Simulation summary

Calculations on lithium monoarsenide (space group P2$_1$/c, monoclinic) with LDA yield a computed largest eigenvalue gap in the neighborhood of the Fermi level of 0.297 eV and a computed energy of the lowest unoccupied state relative to the highest occupied state of 0.297 eV.
With HSE06, we obtain for the neutral V$_{P}$ defect (site 8 of 8) in InGa$_3$Al$_4$P$_8$ (space group R3m, rhombohedral) (supercell of 48 atoms) (remark: doubtful) a computed largest eigenvalue gap in the neighborhood of the Fermi level of 0.850 eV and a total spin moment m$_s$ of the cell of 1 Bohr magnetons.
Calculations on CsKO (space group C2/m, monoclinic) with PBE0 yield a computed largest eigenvalue gap in the neighborhood of the Fermi level of 2.390 eV and a computed energy of the lowest unoccupied state relative to the highest occupied state of 2.390 eV.
Calculations on WAlO4 (space group C2/m) with DD-PBE0 yield a computed largest eigenvalue gap in the neighborhood of the Fermi level of 2.599 eV and a computed energy of the lowest unoccupied state relative to the highest occupied state of 2.599 eV.
Calculations on the Cu$_{Mn}$ defect in Mn$_2$GeBr$_6$ (space group C2/m, monoclinic) (sublattice concentration 1/8) with revM06 (remark: doubtful: the run may have ended in a false, metastable or unconverged electronic or spin state) yield a computed largest eigenvalue gap in the neighborhood of the Fermi level of 3.021 eV, a computed energy of the lowest unoccupied state relative to the highest occupied state of 3.021 eV and a total spin moment m$_s$ of the cell of 34 Bohr magnetons.
Calculations on KIn$_2$ClBr$_2$ (space group I4/mmm, tetragonal) with optB86b-vdW yield a computed largest eigenvalue gap in the neighborhood of the Fermi level of 1.668 eV and a computed energy of the lowest unoccupied state relative to the highest occupied state of 1.668 eV.
With HSE06, we obtain for the Si$_{As}$ defect in InGa$_2$AsSb$_2$ (space group Imm2, orthorhombic) (20% Si-doped) (remark: doubtful: differences from other cells or methods may come from unequal k-meshes, smearings or other settings) a computed largest eigenvalue gap in the neighborhood of the Fermi level of 0.627 eV.
With GW (G₀W₀@r2SCAN), we obtain for the Y$_{Sc}$ defect (9-fold site) in Sc$_4$N$_2$Te$_3$ (space group Pnma, orthorhombic) (sublattice concentration 1/16) a computed largest eigenvalue gap in the neighborhood of the Fermi level of 2.209 eV and a computed energy of the lowest unoccupied state relative to the highest occupied state of 2.209 eV.
Calculations on the neutral V$_{N}$ defect (site 6 of 6) in Sc$_2$GaAl$_3$N$_6$ (space group P3m1, trigonal) (supercell of 48 atoms) with optB86b-vdW yield a computed largest eigenvalue gap in the neighborhood of the Fermi level of 0.582 eV and a computed energy of the lowest unoccupied state relative to the highest occupied state of 0.000 eV.
With LC-ωPBE, we obtain for magnesium metavanadate (space group C2/c, monoclinic) a computed largest eigenvalue gap in the neighborhood of the Fermi level of 9.995 eV and a computed energy of the lowest unoccupied state relative to the highest occupied state of 9.995 eV.
Calculations on the Ru$_{Fe}$ defect in AgFeF$_4$ (space group Cmcm, orthorhombic) (sublattice concentration 1/6) with r2SCAN (remark: not the ground state) yield a computed largest eigenvalue gap in the neighborhood of the Fermi level of 0.281 eV.
With RS-DDH, we obtain for the neutral V$_{Cu}$ defect in CuAlF$_6$ (space group R$\bar{3}$, rhombohedral) (supercell of 32 atoms) a computed largest eigenvalue gap in the neighborhood of the Fermi level of 1.298 eV, a computed energy of the lowest unoccupied state relative to the highest occupied state of 0.000 eV, a total spin moment m$_s$ of the cell of 9 Bohr magnetons and a maximum local spin moment of 1.265 Bohr magnetons.
As measured, undoped ZrV2O7 (Pa-3) has an optical gap of 2.05 eV (ceramic, 298 K, UV-vis absorption). With HSE06, we obtain for the As$_{O}$ defect (next to 1 V) in cubic zirconium vanadate (space group Pa$\bar{3}$, cubic) (sublattice concentration 1/28) a computed largest eigenvalue gap in the neighborhood of the Fermi level of 1.694 eV, a computed energy of the lowest unoccupied state relative to the highest occupied state of 1.694 eV, a total spin moment m$_s$ of the cell of 1 Bohr magnetons and a maximum local spin moment of 0.403 Bohr magnetons.
Calculations on the neutral V$_{Se}$ defect (site 1 of 2) in Cu$_2$FeSiSe$_4$ (space group Fmm2, orthorhombic) (supercell of 32 atoms) with r2SCAN yield a computed largest eigenvalue gap in the neighborhood of the Fermi level of 0.579 eV and a computed energy of the lowest unoccupied state relative to the highest occupied state of 0.579 eV.
Calculations on the P$_{As}$ defect (site 2 of 5) in BeAs$_2$ (space group C2/c, monoclinic) (sublattice concentration 1/16) with evGW0@r2SCAN yield a computed largest eigenvalue gap in the neighborhood of the Fermi level of 1.073 eV and a computed energy of the lowest unoccupied state relative to the highest occupied state of 1.073 eV.
Calculations on the neutral V$_{N}$ defect (next to 2 In and 4 Sc) in YSc$_4$In$_3$N$_8$ (space group C2/m, monoclinic) (supercell of 32 atoms) with HSE06 yield a computed largest eigenvalue gap in the neighborhood of the Fermi level of 1.277 eV and a computed energy of the lowest unoccupied state relative to the highest occupied state of 0.000 eV.
Calculations on the N$_{O}$ defect in Sr$_3$CaIrO$_6$ (space group R$\bar{3}$c, rhombohedral) (sublattice concentration 1/24) with vdW-DF-cx (remark: doubtful: the moment doesn't fit the electron count, so bands are partly filled on this k-mesh) yield a computed largest eigenvalue gap in the neighborhood of the Fermi level of 1.749 eV and a computed energy of the lowest unoccupied state relative to the highest occupied state of 0.000 eV.
With PBEsol, we obtain for Sb substituting for Ca in CaV2O5 (space group Pmmn) (1 in 4) a computed largest eigenvalue gap in the neighborhood of the Fermi level of 0.346 eV and a computed energy of the lowest unoccupied state relative to the highest occupied state of 0.000 eV.
In experiments on undoped YInO3 (P63cm), the band gap is 3.8 eV (powder, diffuse reflectance edge). With SG4, we obtain for the As$_{In}$ defect in hexagonal yttrium indium oxide (space group P6$_3$cm, hexagonal) (sublattice concentration 1/6) a computed largest eigenvalue gap in the neighborhood of the Fermi level of 1.348 eV and a computed energy of the lowest unoccupied state relative to the highest occupied state of 1.348 eV.
With rev-vdW-DF2, we obtain for the neutral V$_{Cu}$ defect in Cu$_2$HfBr$_6$ (space group R$\bar{3}$, rhombohedral) (supercell of 36 atoms) a computed largest eigenvalue gap in the neighborhood of the Fermi level of 1.740 eV and a computed energy of the lowest unoccupied state relative to the highest occupied state of 0.000 eV.
Calculations on the neutral V$_{Cu}$ defect (site 2 of 3) in InCu$_3$Ga$_4$O$_8$ (space group Pmm2, orthorhombic) (supercell of 32 atoms) with HSE06 yield a computed largest eigenvalue gap in the neighborhood of the Fermi level of 0.655 eV and a computed energy of the lowest unoccupied state relative to the highest occupied state of 0.000 eV.
Calculations on scheelite-type strontium molybdate with LDA yield a computed largest eigenvalue gap in the neighborhood of the Fermi level of 3.846 eV and a computed energy of the lowest unoccupied state relative to the highest occupied state of 3.846 eV.
With HSE06, we obtain for a neutral Mn-on-Ag antisite in AgMnBr3 (space group C2/m) (30-atom cell) a computed largest eigenvalue gap in the neighborhood of the Fermi level of 2.853 eV, a computed energy of the lowest unoccupied state relative to the highest occupied state of 0.363 eV, a total spin moment m$_s$ of the cell of 34 Bohr magnetons and a maximum local spin moment of 4.556 Bohr magnetons.
In the lab, In5P2As3 (alloy, F-43m) shows a band gap of 0.79 eV (film, 77 K, photoluminescence). With r2SCAN, we obtain for the Si$_{P}$ defect in In$_5$P$_2$As$_3$ (space group C2, monoclinic) (sublattice concentration 1/6) a computed largest eigenvalue gap in the neighborhood of the Fermi level of 0.395 eV and a computed energy of the lowest unoccupied state relative to the highest occupied state of 0.000 eV.